First-principles data

| crystal | symmetry | system | measured | method | remark | volume [Å³ per atom] |
|---|---|---|---|---|---|---|
| Ni2Ge | P63/mmc | at 6 GPa | - | WC | - | 11.1 |
| anticotunnite sodium monosulfide | - | - | Na2S (Fm-3m): volume 23.39 Å³/atom (diffraction) | PET-OMAD-S (machine-learned potential) | - | 21.1 |
| trigonal SiGe | #164 | +2.4% biaxial strain in the (0001) plane | - | Tersoff (force field) | - | 22.1 |
| tetragonal WCoCuAl | #99 | +1% uniaxial strain along [100] | - | r2SCAN | - | 12.7 |
| orthorhombic CoCu₃ | #47 | +3% biaxial strain in the (001) plane | - | PBE | - | 12.1 |
| trigonal In₄TeSe₂S | #156 | P3m1 order with 25% unlike pairs | - | PBE+D3(BJ) | - | 30.1 |
| trigonal MgAl₂SiO₆ | #164 | -1.5% biaxial strain in the (0001) plane | - | PBE+D3(BJ) | - | 10.0 |
| monoclinic Cu₂InAlO₄ | #12 | - | - | r2SCAN | - | 11.8 |
| tetragonal SrCaMn₂Bi₄ | #99 | +2.4% uniaxial strain along [100] | - | PET-OMat-S (machine-learned potential) | not the ground state | 29.3 |
| kappa-phase Hf₉W₄S | - | +1% biaxial strain in the (0001) plane | - | PBEsol | - | 19.6 |
| rhombohedral RbCd₄P₃ | #166 | - | - | LDA | - | 23.7 |
| Mg5ZnO6 | P2/m | -1.2% uniaxial strain along [001] | - | SevenNet-l3i5 (machine-learned potential) | - | 9.7 |
| orthorhombic LaTiO3 | Pnma | - | volume 12.52 Å³/atom (diffraction) | PBEsol | - | 12.0 |
| rhombohedral Cd₇S₂Se₅ | #160 | - | - | MACE-MPA-0 (machine-learned potential) | - | 29.1 |
| tetragonal Li₂TaNbO₆ | #83 | - | - | PBE | - | 11.5 |
| orthorhombic BaSnGe₂O₇ | #74 | - | - | PBEsol | - | 11.8 |